First-principles data

Formula & Symmetry & Case & measured & Functional & Remark & Result \\
\hline
tetragonal Y2ScInN4 & I-4m2 & - & - & PET-MAD-S 1.6 (machine-learned potential) & - & bulk modulus 174 GPa \\
orthorhombic Fe2Pd3Ni3 & Pmmm & -3% equibiaxial strain in (001) & - & DFT-PBEsol & - & E(ε) − E(0) 20.34 meV/atom; average of the two in-plane principal stresses (tension taken as positive) -9.139 GPa \\
rhombohedral Mo2Ti3Hf2N7 & R3m & - & - & BEEF-vdW & - & electronic density of states near the Fermi level (within about 0.4 eV) 0.487 states/eV per atom \\
monoclinic SnC2O4 & C2/c & under biaxial strain of -1.5% in the (001) plane, other dimensions fixed & - & r²SCAN+rVV10 & - & nearest-neighbor distance averaged over all atoms 1.399 Å; shortest bond length from Sn to its first coordination sphere 2.250 Å; maximum first-shell Sn–neighbour separation r_max 2.373 Å \\
C6H6AlIO2 & P-1 & - & - & HSE06+D3 & - & calculated energy gap 4.1 eV \\
cubic MnCoPtAl & F-43m & - & - & SevenNet-l3i5 (machine-learned potential) & without LO-TO splitting & top zone-centre optical mode 241 cm-1 \\
hafnon (HfSiO4) & - & uniaxially strained by -1% along [001] & unstrained HfSiO4 (I41/amd): volume = 10.73 Å³/atom (diffraction) & DFT-HSE06 & - & average volume per atom 11 Å³ per atom \\
monoclinic Ca5Cd2 & C2/c & - & - & MACE-MPA-0 (machine-learned potential) & doubtful: it relaxed to a cell whose proportions differ from the given one's by over 8%; without LO-TO splitting & top zone-centre optical mode 162 cm-1 \\
cubic Pd3In & Fm-3m & in the unit cell of Pd3Al & - & DFT-r2SCAN & - & electronic density of states near the Fermi level (within about 0.2 eV) 0.344 states/eV per atom; average v_F 7.604 10⁵ m/s \\
monoclinic FePtCuNi2 & Cm & R3m chemical order, 20% hetero-pairs & - & PBEsol+DMFT & - & largest screened d-shell local moment in the paramagnetic phase 2.371 μB; maximum short-time (τ = 0) d-shell moment 2.661 μB \\
Rb2TlPO4 & Imm2 & on the lattice of K2TlPO4 & - & DFT-HSE06 & - & nearest-neighbor distance averaged over all atoms 1.943 Å; mean bond length between the Rb site and its 7 nearest neighbours 2.915 Å \\
WMo3Se8 & P-6m2 & -2% biaxial strain in the (0001) plane & - & r²SCAN+D3(BJ) & - & calculated energy gap 1.0 eV \\
tetragonal FeCu7 & I4/mmm & - & - & DFT-PBEsol & - & theoretical density 9.138 g/cm^3; nearest-neighbor distance averaged over all atoms 2.517 Å; unit-cell edge length a 3.585 Å; lattice constant c 14.16 Å; mean bond length between the Cu site and its 12 nearest neighbours 2.524 Å \\
Heusler NbCo2Al & Fm-3m & - & - & RPA@PBEsol & doubtful: it includes the strain energy of another functional's geometry & heat of formation -0.4 eV/atom \\
rhombohedral PbHg6Te7 & R3m & - & - & DFT-HSE06 & - & calculated energy gap 0.3 eV \\
trigonal Nb3Si5C8 & P3m1 & at 8 GPa & - & DFT-HSE06 & - & electronic density of states near the Fermi level (within about 0.4 eV) 0.251 states/eV per atom \\